Computed values

## TiMn₂Sb [Fm3̄m, cubic]
PBEsol results
C12: 147.5 GPa
C44: 123.4 GPa
largest single-site spin moment (m_max): 0.604 μB
Poisson's ratio (Voigt–Reuss–Hill average): 0.277
longitudinal sound velocity vl (polycrystalline): 6.412 km s⁻¹
vt (polycrystal): 3.563 km s⁻¹

## CoNiCu₂ [P3m1, trigonal]
r2SCAN results
C12: 157.3 GPa
C13: 98.55 GPa
C33: 327.7 GPa
C44: 50.86 GPa
largest single-site spin moment (m_max): 1.970 μB
Poisson's ratio (Voigt–Reuss–Hill average): 0.325

## L12 VPd₃
PBEsol results
C12: 170.0 GPa
C44: 127.5 GPa
largest single-site spin moment (m_max): 1.340 μB
Poisson's ratio (Voigt–Reuss–Hill average): 0.303
longitudinal sound velocity vl (polycrystalline): 5.585 km s⁻¹
vt (polycrystal): 2.967 km s⁻¹
experiment: VPd3 (I4/mmm): longitudinal speed of sound = 5.137 km/s (polycrystal, ultrasonic), transverse speed of sound = 2.664 km/s (polycrystal, ultrasonic)

## CoCu [R3̄m, rhombohedral]
PBEsol results
C12: 144.1 GPa
C13: 107.7 GPa
C33: 358.0 GPa
C44: 66.58 GPa
largest single-site spin moment (m_max): 1.602 μB
Poisson's ratio (Voigt–Reuss–Hill average): 0.309

## MnHfSb2 [P-3m1]
PBEsol results
C12: 45.84 GPa
C13: 60.65 GPa
C33: 129.8 GPa
C44: 92.21 GPa
largest single-site spin moment (m_max): 3.170 μB
Poisson's ratio (Voigt–Reuss–Hill average): 0.238

## CoPt [P3̄m1, trigonal]
PBEsol results
C12: 183.0 GPa
C13: 157.6 GPa
C33: 399.5 GPa
C44: 50.33 GPa
largest single-site spin moment (m_max): 1.890 μB
Poisson's ratio (Voigt–Reuss–Hill average): 0.339
experiment: CoPt (P4/mmm): ordered moment = 1.7 μB (powder, for Co, neutron diffraction)

## MnPd₂Ga [I4/mmm, tetragonal]
PBEsol results
C12: 153.3 GPa
C13: 144.0 GPa
C33: 223.6 GPa
C44: 81.89 GPa
largest single-site spin moment (m_max): 3.740 μB
Poisson's ratio (Voigt–Reuss–Hill average): 0.342

## MoCo2Al [Fm-3m]
PBEsol results
C12: 195.0 GPa
C44: 131.7 GPa
largest single-site spin moment (m_max): 1.116 μB
Poisson's ratio (Voigt–Reuss–Hill average): 0.342
longitudinal sound velocity vl (polycrystalline): 6.278 km s⁻¹
vt (polycrystal): 3.075 km s⁻¹

## MnRuSe₂ [P4̄m2, tetragonal]
rVV10 results
C12: 47.26 GPa
C13: 19.63 GPa
C33: 41.96 GPa
C44: 12.24 GPa
largest single-site spin moment (m_max): 2.658 μB
Poisson's ratio (Voigt–Reuss–Hill average): 0.264

## Fe₃Ir [R3̄m, rhombohedral]
PBEsol results
C12: 160.8 GPa
C13: 122.4 GPa
C33: 430.5 GPa
C44: 81.06 GPa
largest single-site spin moment (m_max): 2.666 μB
Poisson's ratio (Voigt–Reuss–Hill average): 0.318

## RhCo₂Ni [P4mm, tetragonal]
PBEsol results
C12: 117.0 GPa
C13: 186.9 GPa
C33: 328.2 GPa
C44: 163.8 GPa
largest single-site spin moment (m_max): 1.778 μB
Poisson's ratio (Voigt–Reuss–Hill average): 0.283

## MoMn₂Al [P4/mmm, tetragonal]
r2SCAN results
remark: doubtful
C12: 118.5 GPa
C13: 83.69 GPa
C33: 190.7 GPa
C44: 85.55 GPa
largest single-site spin moment (m_max): 3.408 μB
Poisson's ratio (Voigt–Reuss–Hill average): 0.287

## galaxite (manganese aluminate)
HSE06 results
remark: not the ground state; doubtful: two programs disagree under PBEsol
C12: 166.5 GPa
Poisson's ratio (Voigt–Reuss–Hill average): 0.314
longitudinal sound velocity vl (polycrystalline): 8.715 km s⁻¹
experiment: C12 = 164.8 GPa (single crystal, Brillouin scattering)

## FeRhPdZn [F4̄3m, cubic]
PBEsol results
C12: 196.5 GPa
C44: 108.9 GPa
largest single-site spin moment (m_max): 3.208 μB
Poisson's ratio (Voigt–Reuss–Hill average): 0.416

## MnRuIrGe [F-43m]
PBEsol results
C12: 207.3 GPa
C44: 123.0 GPa
largest single-site spin moment (m_max): 3.367 μB
Poisson's ratio (Voigt–Reuss–Hill average): 0.328
longitudinal sound velocity vl (polycrystalline): 5.451 km s⁻¹
vt (polycrystal): 2.759 km s⁻¹

## Mn2CoAl [P4mm]
PBEsol results
remark: doubtful
C12: 130.5 GPa
C13: 133.6 GPa
C33: 305.8 GPa
C44: 153.1 GPa
largest single-site spin moment (m_max): 2.096 μB
Poisson's ratio (Voigt–Reuss–Hill average): 0.234